Computed values

Q: What does MACE-MPA-0+D3(BJ) (machine-learned potential) give for MgO7Zn6 (space group No. 12) (uniaxially strained by +1.2% along [010])?
A: The cell volume per atom is 9.9 Å³/atom.

Q: What does LDA give for AlIn2N4Sc (space group No. 6)?
A: The CBM effective mass is 0.19 mₑ.

Q: What does PBEsol give for InGa2AlO6 (space group R3) (+0.5% uniaxial strain along [0001])?
A: The CBM effective mass is 0.25 mₑ.

Task: estimate the PBEsol result for Cr3TlB4 (space group Pmmm).
Answer: cell volume per atom 9.7 Å³/atom

Task: estimate the GLLB-SC result for Mo2O12TeW (space group No. 75) (under biaxial strain of -2.25% in the (100) plane, other dimensions fixed).
Answer: theoretical band gap 2.32 eV

Q: What does TPSS give for Ni3Pd (space group No. 47)?
A: The electronic density of states near the Fermi level (within about 0.2 eV) is 1.476 states/eV per atom, the average v_F is 2.391 10⁵ m/s, the spin polarization P close to the Fermi level is -78.26 % and the max. atomic spin moment m_s is 0.717 μB.

Q: What does PBE+D3(BJ) give for 1T-iridium ditelluride?
A: The electronic density of states near the Fermi level (within about 0.2 eV) is 0.569 states/eV per atom, the average v_F is 6.054 10⁵ m/s, the direction-averaged Drude plasma frequency is 5.282 eV, the intraband plasma energy for polarisation parallel to the basal plane is 5.705 eV, the ω_p ∥ c is 4.311 eV and the ⟨ρλ⟩ (orientational average) is 12.34 10⁻¹⁶ Ω m².
Measurements on it find a plasma energy of 4.84 eV (roughly, in the basal plane, at 300 K, by optical reflectance, on a single crystal).

Q: What does PBEsol give for antifluorite Na2Se (space group Fm-3m)?
A: The cell volume per atom is 26.0 Å³/atom.
Experiment gives it a volume of 26.31 Å³/atom (diffraction).

Q: What does PBE give for skutterudite rhodium triantimonide (remark: without LO-TO splitting)?
A: The highest optical phonon frequency at Γ is 219 cm⁻¹.

Q: What does PBE give for ordered WS0.5Te1.5 (space group No. 156) (remark: doubtful: it includes the strain energy of another functional's geometry)?
A: The E_form is -0.21 eV/atom.

Q: What does vdW-DF-C09 give for ScAlBN3 (space group P3m1)?
A: The theoretical minimum direct band gap is 2.676 eV.

Task: estimate the r2SCAN result for N7Nb4Ta3 (space group No. 12) (remark: doubtful: it includes the strain energy of another functional's geometry).
Answer: E_form -1.11 eV/atom

Q: What does PBE give for ordered W0.5Mo0.5Co3 (space group No. 187) (uniaxially strained by +3% along [11-20])?
A: The a is 5.105 Å, the lattice constant c is 4.062 Å, the calculated density is 11.26 g/cm^3, the mean nearest-neighbor separation is 2.497 Å, the minimum first-shell distance around Co is 2.479 Å and the longest Co bond length in the first coordination shell is 2.720 Å.

Task: estimate the PBE result for ordered Ga0.5Al0.5N (space group No. 8) ((001)-plane biaxial strain: +1%).
Answer: longest Ga bond length in the first coordination shell 1.996 Å and (001) out-of-plane strain -0.700 %

Task: estimate the LDA result for HgPb2SeTe2 (space group No. 164) (remark: doubtful).
Answer: electronic density of states near the Fermi level (within about 0.2 eV) 0.130 states/eV per atom

Task: estimate the PBE+D3(BJ) result for MoSe5Te3W3 (space group No. 6) (applied [010]–[001] shear of +5.4%) (remark: doubtful).
Answer: CBM effective mass 0.52 mₑ

Q: What does PBEsol give for potassium metaniobate (space group No. 38)?
A: The theoretical minimum direct band gap is 2.754 eV.

Q: What does RPBE give for AlCoMnNi (space group No. 99)?
A: The electronic density of states near the Fermi level (within about 0.2 eV) is 0.458 states/eV per atom, the spin polarization P close to the Fermi level is 28.32 % and the max. atomic spin moment m_s is 3.097 μB.

Q: What does rVV10 give for ordered GeS0.5Se0.5 (space group No. 31) (at 1.5 gigapascals)?
A: The a is 3.822 Å, the b is 10.79 Å, the lattice constant c is 4.365 Å, the calculated density is 4.726 g/cm^3 and the mean nearest-neighbor separation is 2.532 Å.

Q: What does PBE give for vaterite calcium carbonate (Ama2 model) ((001)-plane biaxial strain: +2%)?
A: The theoretical minimum direct band gap is 4.887 eV.

Task: estimate the PBE result for InAl2N3 (space group Cm) (-1.6% biaxial strain in the (100) plane).
Answer: cell volume per atom 12.0 Å³/atom

Q: What does PBEsol give for AsClMgZn (space group No. 156) (at 1.5 gigapascals)?
A: The cell volume per atom is 22.6 Å³/atom.

Q: What does PET-OMat-S (machine-learned potential) give for CsCl-type HgLi (space group No. 221) (uniaxially strained by -1.5% along [110])?
A: The lowest zone-center optical phonon frequency (negative if imaginary) is 239.2 cm⁻¹.

Task: estimate the r2SCAN result for anatase-type zirconium(IV) oxide.
Answer: cell volume per atom 14.4 Å³/atom
When ZrO2 (P21/c) is measured, the volume is 11.88 Å³/atom (diffraction).